First-principles data

We ran LDA on zinc-blende ZnS [F-43m] (under biaxial strain of -2.4% in the (001) plane) and found that its average volume per atom is 18.2 Å^3/atom. Experimentally, unstrained ZnS (F-43m) has a volume of 19.84 Å³/atom (diffraction).

When BaPt5 [P6/mmm] (+1.5% biaxial strain in the (0001) plane) is calculated with r²SCAN, the average volume per atom is 19.8 Å^3/atom.

When monoclinic Mn₂PI [Cm] is calculated with GGA-PBE, the average volume per atom is 20.4 Å^3/atom.

When rhombohedral Cd₂Hg₅Se₇ [R3m] is calculated with WC, the average volume per atom is 29.5 Å^3/atom.

We ran PET-MAD-S 1.6 (machine-learned potential) on chalcopyrite MgSiN2 [I-42d] and found that its average volume per atom is 10.6 Å^3/atom.

When stannite-type copper cadmium tin sulfide is calculated with r²SCAN, the average volume per atom is 21.2 Å^3/atom.

We ran GGA-PBEsol on trigonal In₂Ga₂As₃Bi [P3m1] and found that its average volume per atom is 27.6 Å^3/atom.

When Al2GaPAs2 [Immm] (at 2 GPa) is calculated with r²SCAN, the average volume per atom is 17.4 Å^3/atom.

When C15 TaV2 [Fd-3m] (+3.6% biaxial strain in the (001) plane) is calculated with GGA-PBE, the average volume per atom is 15.6 Å^3/atom. In the lab, unstrained TaV2 (Fd-3m) shows a volume of 15.29 Å³/atom (diffraction).

We ran Tersoff (force field) on 4H-SiC [P63mc] (started as P63mc (form 2)) and found that its average volume per atom is 10.1 Å^3/atom. Experiment gives SiC (R3m) a volume of 10.33 Å³/atom (diffraction).

When rhombohedral ordered Sn₀.₂₅Ge₀.₇₅ [R3m] is calculated with GGA-PBE, the average volume per atom is 27.2 Å^3/atom.

We ran GGA-PBE on NaLaPb2O6 [Amm2] and found that its average volume per atom is 15.8 Å^3/atom.

When Mn2SbPb [P-6m2] (+2% biaxial strain in the (0001) plane) is calculated with GGA-PBE, the average volume per atom is 21.8 Å^3/atom.

When ZrTaNb2N4 [R-3m] (at 12 GPa) is calculated with GGA-PBEsol, the average volume per atom is 10.4 Å^3/atom.

When trigonal InGa₅N₆ [P3m1] is calculated with GFN1-xTB (tight binding), the average volume per atom is 13.6 Å^3/atom.

We ran GGA-PBEsol on tetragonal Mg₂BiNbN₄ [I-4m2] and found that its average volume per atom is 11.9 Å^3/atom.